Computed values

chalcopyrite CdSnSb2(110) surface, t_film = 4.6 Å / HISS+SOC / calculated band-gap energy 1.26 eV
monoclinic In7GaSe5S3 (Pm), two-dimensional (2D) nanosheet, layer number N = 1 / r²SCAN+rVV10 / calculated band-gap energy 2.06 eV
RbI3 (Pnma) / hybrid DFT (HSE06) / calculated band-gap energy 2.84 eV
cubic ordered Zn0.25Hg0.75Te (P-43m) / N12-SX / calculated band-gap energy 0.35 eV
tetragonal BaAu2GaGe (P4/nmm) / hybrid DFT (HSE06) / calculated band-gap energy 0.00 eV
hexagonal Zr3Ti3SiAs2(10-10) surface (P-62m), t_film = 12.0 Å / DFT (PBEsol) / calculated band-gap energy 0.00 eV
ScNi2Al2 (P4/nmm), (100) surface, 3.8 Å film / r²SCAN-L / calculated band-gap energy 0.00 eV
HfZr2TiN4 (C2/m), (010) surface, 6.3 Å film / r²SCAN+D3(BJ) / calculated band-gap energy 0.00 eV
monoclinic Cs2KRbTe6 (Cm) / TPSSh / calculated band-gap energy 1.25 eV
hexagonal HfRhAs(10-10) surface (P-62m), t_film = 11.4 Å / hybrid DFT (HSE06) / calculated band-gap energy 0.00 eV
triclinic Cu3Nb2O8 (P-1) / hybrid DFT (HSE06) (remark: not the ground state) / calculated band-gap energy 2.86 eV; vs experiment: Cu3Nb2O8 (P-1): band gap = 2.5 eV (film, 145 nm, 295 K, UV-vis absorption edge)
LaIrAl3, (100) surface slab, with a thickness of about 9 Å / hybrid DFT (HSE06) / calculated band-gap energy 0.00 eV